First-principles data

DFT (LDA) gives Ag2 Ru1 Zr1 (space group I4/mmm, #139) a density of states within about 0.2 eV of the Fermi energy of 0.376 states/eV per atom and a Fermi velocity averaged over the Fermi surface of 3.699 10⁵ m/s. DFT-HSE06 predicts that Ba3 Ca1 (space group Fm-3m, #225) has a density of states within about 0.2 eV of the Fermi energy of 1.492 states/eV per atom. DFT-r2SCAN gives TiGe2 (space group I4/mmm) a density of states within about 0.2 eV of the Fermi energy of 0.871 states/eV per atom and a Fermi velocity averaged over the Fermi surface of 4.570 10⁵ m/s. DFT-HSE06 predicts that Cu1 Ga1 Ir1 Rh1 (space group F-43m, #216) has a density of states within about 0.2 eV of the Fermi energy of 0.464 states/eV per atom, a Fermi velocity averaged over the Fermi surface of 7.417 10⁵ m/s, a Voigt–Reuss–Hill shear modulus of 96.95 GPa, an aggregate Young's modulus Y (VRH) of 255.1 GPa, an elastic constant C11 of 315.3 GPa and an elastic constant C12 of 187.8 GPa. DFT-HSE06 gives Au1 Co1 Sn2 (space group P-3m1, #164) a density of states within about 0.2 eV of the Fermi energy of 0.395 states/eV per atom and a Fermi velocity averaged over the Fermi surface of 8.913 10⁵ m/s. DFT-PBEsol gives Pd1 Y1 Zn4 (space group R3m, #160) a density of states within about 0.2 eV of the Fermi energy of 0.521 states/eV per atom. DFT-r2SCAN gives Ba4 Cu1 (space group Pm-3m, #221) a density of states within about 0.2 eV of the Fermi energy of 0.975 states/eV per atom, a direction-averaged Drude plasma frequency of 1.899 eV and a ρ0λ averaged over transport directions of 51.81 10⁻¹⁶ Ω m². DFT-PBEsol predicts that Mg2 N2 Ni1 (space group C2/m, #12) (+3% biaxial strain in (001), no Poisson relaxation) has a density of states within about 0.2 eV of the Fermi energy of 0.229 states/eV per atom, an E(ε) − E(0) of 17.13 meV per atom and a mean biaxial stress (tension positive) of 7.250 GPa. r2SCAN+rVV10 gives full-Heusler Co2MnSb a density of states within about 0.2 eV of the Fermi energy of 0.195 states/eV per atom, a Fermi velocity averaged over the Fermi surface of 8.211 10⁵ m/s, a spin polarization ratio near the Fermi energy of 99.76 % and a maximum spin magnetic moment on a single atom of 3.637 Bohr magnetons. optB86b-vdW predicts that Cr3SnGe2 (space group P6/mmm) has a density of states within about 0.2 eV of the Fermi energy of 0.920 states/eV per atom. BEEF-vdW predicts that Au1 Ca1 Sb1 (space group P6_3mc, #186) has a density of states within about 0.2 eV of the Fermi energy of 0.050 states/eV per atom, a Voigt–Reuss–Hill shear modulus of 21.52 GPa, an aggregate Young's modulus Y (VRH) of 54.78 GPa, an elastic constant C11 of 105.7 GPa, an elastic constant C12 of 60.92 GPa and an elastic constant C13 of 20.43 GPa. DFT-HSE06 predicts that B3 C1 Zr4 (space group P2/m, #10) has a density of states within about 0.2 eV of the Fermi energy of 0.341 states/eV per atom. DFT-PBEsol gives eta-Ti3N2 (space group R-3m) (at 10 GPa) a density of states within about 0.2 eV of the Fermi energy of 0.494 states/eV per atom. v2-sregTM predicts that kotulskite (PdTe) (space group P63/mmc) (+2.4% uniaxial strain along [1-100], other dimensions held) has a density of states within about 0.2 eV of the Fermi energy of 0.538 states/eV per atom. HSE12s gives Pt3Ag2Cu (space group P-3m1) (+1% uniaxial strain along [11-20]) a density of states within about 0.2 eV of the Fermi energy of 0.308 states/eV per atom, an E(ε) − E(0) of 0.985 meV per atom and a uniaxial stress (tension positive) of 2.199 GPa. rev-vdW-DF2 gives Mo1 Ni1 Ti2 (space group P4/mmm, #123) a density of states within about 0.2 eV of the Fermi energy of 0.938 states/eV per atom. DFT-r2SCAN predicts that C1 Mo1 Ti1 (space group R-3m, #166) has a density of states within about 0.2 eV of the Fermi energy of 0.814 states/eV per atom, a direction-averaged Drude plasma frequency of 3.361 eV, a free-carrier plasma energy in the ab plane of 3.751 eV, a c-axis unscreened plasma energy of 2.398 eV, a ρ0λ averaged over transport directions of 12.76 10⁻¹⁶ Ω m² and a basal-plane resistivity scaling figure of merit (ρ0λ) of 10.62 10⁻¹⁶ Ω m². DFT-r2SCAN predicts that α-titanium ((10-10) in-plane biaxial strain of +0.5%) has a density of states within about 0.2 eV of the Fermi energy of 0.944 states/eV per atom, a Fermi velocity averaged over the Fermi surface of 3.075 10⁵ m/s, a direction-averaged Drude plasma frequency of 3.872 eV, a ρ0λ averaged over transport directions of 12.09 10⁻¹⁶ Ω m², an E(ε) − E(0) of 0.582 meV per atom and a mean biaxial stress (tension positive) of 0.998 GPa. Measurements on unstrained Ti (P63/mmc) find a plasma energy of 2.52 eV (Drude fit by eye to infrared optical constants). r2SCAN+rVV10 gives Al1 Cu1 Rh2 (space group P4/mmm, #123) a density of states within about 0.2 eV of the Fermi energy of 0.944 states/eV per atom, a Fermi velocity averaged over the Fermi surface of 2.896 10⁵ m/s, a direction-averaged Drude plasma frequency of 4.910 eV, a free-carrier plasma energy in the ab plane of 4.694 eV, a c-axis unscreened plasma energy of 5.314 eV and a ρ0λ averaged over transport directions of 8.013 10⁻¹⁶ Ω m². AM05 gives Mo1 N3 Ta2 (space group R32, #155) (+1% uniaxial strain parallel to [0001]) a density of states within about 0.2 eV of the Fermi energy of 0.395 states/eV per atom. DFT-r2SCAN gives TiCu3 (space group Pmmn) (-3% uniaxial strain along [010]) a density of states within about 0.2 eV of the Fermi energy of 0.627 states/eV per atom, an E(ε) − E(0) of 5.372 meV per atom and a uniaxial stress (tension positive) of -4.743 GPa. DFT-r2SCAN gives C15 NbCr2 (-1.6% uniaxial strain parallel to [001]) a density of states within about 0.2 eV of the Fermi energy of 0.988 states/eV per atom, an E(ε) − E(0) of 1.391 meV per atom and a uniaxial stress (tension positive) of -2.022 GPa. DFT-HSE06 predicts that TiPt6Pd (space group P4/mmm) (at 10 GPa) has a density of states within about 0.2 eV of the Fermi energy of 0.644 states/eV per atom. HISS gives Mo5RuAgAl (space group Pmm2) a density of states within about 0.2 eV of the Fermi energy of 0.367 states/eV per atom.